crystal  symmetry  case  expt.  functional  result
tetragonal La-Hg-Al compound LaHgAl<sub>3</sub>  I4mm  -  -  DFT-PBE  density 6.315 g/cm³; mean distance to the nearest neighbour 2.773 Å; lattice constant a 4.442 Å; lattice constant c 11.21 Å; mean distance from the Hg site to its 5 nearest neighbours 2.680 Å
MnCo3  Pm-3m  -  -  DFT-PBEsol  density 9.494 g/cm³; mean distance to the nearest neighbour 2.429 Å; lattice constant a 3.435 Å; mean distance from the Mn site to its 12 nearest neighbours 2.429 Å
monoclinic scandium niobate  P2<sub>1</sub>  -  -  DFT-PBE  density 5.009 g/cm³; mean distance to the nearest neighbour 2.012 Å; lattice constant a 5.069 Å; lattice constant b 5.087 Å; lattice constant c 5.270 Å; β of the conventional cell 99.95 °
monoclinic indium gallium aluminum arsenide (In<sub>2</sub>GaAlAs<sub>4</sub>)  Cm  -  -  DFT-PBE  density 4.906 g/cm³; mean distance to the nearest neighbour 2.534 Å; lattice constant a 15.61 Å; lattice constant b 4.207 Å; lattice constant c 7.284 Å; β of the conventional cell 117.6 °
rock salt lanthanum monotelluride  Fm-3m  -  density = 6.68 g/cm³ (cubic, theoretical density), a = 6.41 Å (rock-salt)  DFT-PBE  density 6.494 g/cm³; mean distance to the nearest neighbour 3.242 Å; lattice constant a 6.484 Å; mean distance from the La site to its 6 nearest neighbours 3.242 Å
monoclinic indium silver germanide (In<sub>2</sub>Ag<sub>3</sub>Ge<sub>2</sub>)  C2/m  -  -  DFT-PBE  density 8.107 g/cm³; mean distance to the nearest neighbour 2.877 Å; lattice constant a 5.356 Å; lattice constant b 3.280 Å; lattice constant c 16.39 Å; β of the conventional cell 96.29 °
NaBa2Ta3O10  P4/mmm  -  -  DFT-PBE  density 6.686 g/cm³; mean distance to the nearest neighbour 2.116 Å; lattice constant a 3.960 Å; lattice constant c 15.84 Å; mean distance from the Ba site to its 12 nearest neighbours 2.891 Å
cubic hafnium titanate  F-43m  -  HfTiO4 (Pbcn): density = 7.21 g/cm³  DFT-PBE  density 2.929 g/cm³; mean distance to the nearest neighbour 1.841 Å; lattice constant a 8.700 Å; mean distance from the Ti site to its 4 nearest neighbours 1.820 Å
trigonal GaP<sub>2</sub>Sb  P3m1  -  -  DFT (LDA)  density 4.530 g/cm³; mean distance to the nearest neighbour 2.430 Å; lattice constant a 3.778 Å; lattice constant c 15.03 Å; mean distance from the Sb site to its 4 nearest neighbours 2.687 Å
hexagonal molybdenum tin sulfide (MoSnS<sub>4</sub>)  P-6m2  -  -  r²SCAN+D3(BJ)  density 4.729 g/cm³; mean distance to the nearest neighbour 2.497 Å; lattice constant a 3.375 Å; lattice constant c 12.21 Å; mean distance from the Mo site to its 6 nearest neighbours 2.456 Å
InHgAsS3  Cc  -  -  DFT-PBE  density 5.069 g/cm³; mean distance to the nearest neighbour 2.430 Å; lattice constant a 7.053 Å; mean distance from the In site to its 4 nearest neighbours 3.090 Å
Ti2ZrC3  I4/mmm  -  -  DFT-PBEsol  density 5.634 g/cm³; mean distance to the nearest neighbour 2.137 Å; lattice constant a 3.148 Å; lattice constant c 13.26 Å; mean distance from the Zr site to its 6 nearest neighbours 2.245 Å
tetragonal titanium silicide (Ti<sub>3</sub>Si)  P4<sub>2</sub>/n  -  a = 10.206, c = 5.069 Å (Ti3P type)  DFT-r2SCAN  density 4.391 g/cm³; mean distance to the nearest neighbour 2.565 Å; lattice constant a 10.13 Å; lattice constant c 5.065 Å; mean distance from the Ti site to its first shell of neighbours 2.915 Å
rhombohedral Fe-Co-Mn-Ni compound Fe<sub>4</sub>CoMn<sub>2</sub>Ni  R3m  -  -  DFT (LDA)  density 9.097 g/cm³; mean distance to the nearest neighbour 2.334 Å; lattice constant a 3.871 Å; lattice constant c 19.03 Å; mean distance from the Mn site to its 14 nearest neighbours 2.529 Å
Ga4Sb3P  P-43m  -  -  DFT-PBE  density 5.123 g/cm³; mean distance to the nearest neighbour 2.537 Å; lattice constant a 6.026 Å; mean distance from the Sb site to its 4 nearest neighbours 2.662 Å
rhombohedral Pb<sub>4</sub>SeSnTe<sub>4</sub>  R3m  -  -  rev-vdW-DF2  density 7.731 g/cm³; mean distance to the nearest neighbour 3.189 Å; lattice constant a 4.536 Å; lattice constant c 55.58 Å; mean distance from the Pb site to its 6 nearest neighbours 3.230 Å
tetragonal thorium bismuth selenide (ThBiSe)  P4/nmm  -  -  DFT-PBEsol  density 10.60 g/cm³; mean distance to the nearest neighbour 2.992 Å; lattice constant a 4.323 Å; lattice constant c 8.716 Å; mean distance from the Bi site to its 8 nearest neighbours 3.218 Å
monoclinic Ge<sub>2</sub>InSbTe<sub>5</sub>  Cm  -  Ge2InSbTe5 (trigonal, P-3m1): density = 6.4356 g/cm³ (X-ray density from lattice parameters)  DFT-r2SCAN  density 5.905 g/cm³; mean distance to the nearest neighbour 2.788 Å; lattice constant a 13.37 Å; lattice constant b 6.063 Å; lattice constant c 9.726 Å; β of the conventional cell 133.3 °
rhombohedral SeSnTe<sub>4</sub>Zn<sub>4</sub>  R3m  -  -  rev-vdW-DF2  density 6.649 g/cm³; mean distance to the nearest neighbour 2.848 Å; lattice constant a 4.087 Å; lattice constant c 50.21 Å; mean distance from the Zn site to its 6 nearest neighbours 2.864 Å
zinc blende gallium arsenide  F-43m  -  density = 5.32 g/cm³ (cubic, 298 K), a = 5.653 Å (cubic)  DFT-PBE  density 5.054 g/cm³; mean distance to the nearest neighbour 2.490 Å; lattice constant a 5.750 Å; mean distance from the As site to its 4 nearest neighbours 2.490 Å
zinc blende aluminum phosphide  F-43m  -  density = 2.4 g/cm³ (cubic, 300 K), a = 5.462 Å (single crystal, grown from gallium solution, X-ray diffraction)  DFT-PBEsol  density 2.353 g/cm³; mean distance to the nearest neighbour 2.368 Å; lattice constant a 5.469 Å; mean distance from the Al site to its 4 nearest neighbours 2.368 Å
Mo2Ta2S7Se  P3m1  -  -  PBE+D3(BJ)  density 6.459 g/cm³; mean distance to the nearest neighbour 2.445 Å; lattice constant a 3.243 Å; lattice constant c 24.20 Å; mean distance from the Ta site to its 6 nearest neighbours 2.481 Å
trigonal CdSeSn<sub>2</sub>Te<sub>2</sub>  P3m1  -  -  DFT-r2SCAN  density 6.459 g/cm³; mean distance to the nearest neighbour 3.019 Å; lattice constant a 4.366 Å; lattice constant c 10.65 Å; mean distance from the Cd site to its 6 nearest neighbours 2.998 Å
Nb2Se5  I4/mmm  -  -  DFT-PBEsol  density 3.530 g/cm³; mean distance to the nearest neighbour 2.431 Å; lattice constant a 6.761 Å; lattice constant c 11.95 Å; mean distance from the Se site to its 2 nearest neighbours 2.449 Å
orthorhombic tungsten chromium oxide (W<sub>2</sub>CrO<sub>9</sub>)  Cmmm  -  -  DFT-PBE  density 5.365 g/cm³; mean distance to the nearest neighbour 1.863 Å; lattice constant a 7.419 Å; lattice constant b 12.43 Å; lattice constant c 3.783 Å; mean distance from the Cr site to its 6 nearest neighbours 1.838 Å
tetragonal yttrium indium nitride (YInN<sub>2</sub>)  P-4m2  -  -  DFT-PBEsol  density 5.779 g/cm³; mean distance to the nearest neighbour 2.202 Å; lattice constant a 3.653 Å; lattice constant c 4.989 Å; mean distance from the In site to its 4 nearest neighbours 2.192 Å
trigonal lanthanum lutetium aluminum oxide (LaLu<sub>2</sub>AlO<sub>6</sub>)  P3m1  -  -  DFT-PBE  density 7.868 g/cm³; mean distance to the nearest neighbour 2.146 Å; lattice constant a 3.586 Å; lattice constant c 11.60 Å; mean distance from the Al site to its 4 nearest neighbours 2.016 Å
rhombohedral magnesium cadmium zinc sulfide (MgCdZn<sub>3</sub>S<sub>5</sub>)  R3m  -  -  DFT-PBE  density 3.752 g/cm³; mean distance to the nearest neighbour 2.389 Å; lattice constant a 3.944 Å; lattice constant c 48.62 Å; mean distance from the S site to its 4 nearest neighbours 2.422 Å
tetragonal calcium zirconium titanium oxide (Ca<sub>2</sub>ZrTiO<sub>6</sub>)  I4/m  -  -  DFT-PBEsol  density 4.375 g/cm³; mean distance to the nearest neighbour 2.053 Å; lattice constant a 5.478 Å; lattice constant c 7.974 Å; mean distance from the Ca site to its 12 nearest neighbours 2.785 Å
monoclinic indium gallium aluminum nitride (InGaAlN<sub>3</sub>)  Cm  Cm order with 57% unlike pairs  -  DFT-PBEsol  density 5.722 g/cm³; mean distance to the nearest neighbour 1.946 Å; lattice constant a 5.652 Å; lattice constant b 9.798 Å; lattice constant c 5.652 Å; β of the conventional cell 109.9 °
monoclinic zirconium molybdenum nitride (ZrMo<sub>3</sub>N<sub>4</sub>)  P2/m  -  -  DFT-r2SCAN  density 8.572 g/cm³; mean distance to the nearest neighbour 2.186 Å; lattice constant a 5.009 Å; lattice constant b 2.928 Å; lattice constant c 5.748 Å; β of the conventional cell 90.16 °
hexagonal Y-Cu-Al compound YCuAl  P-62m  -  a = 7.046, c = 4.038 Å (hexagonal ZrNiAl type, 300 K, powder XRD)  DFT-PBEsol  density 5.355 g/cm³; mean distance to the nearest neighbour 2.713 Å; lattice constant a 6.985 Å; lattice constant c 3.951 Å; mean distance from the Cu site to its first shell of neighbours 2.768 Å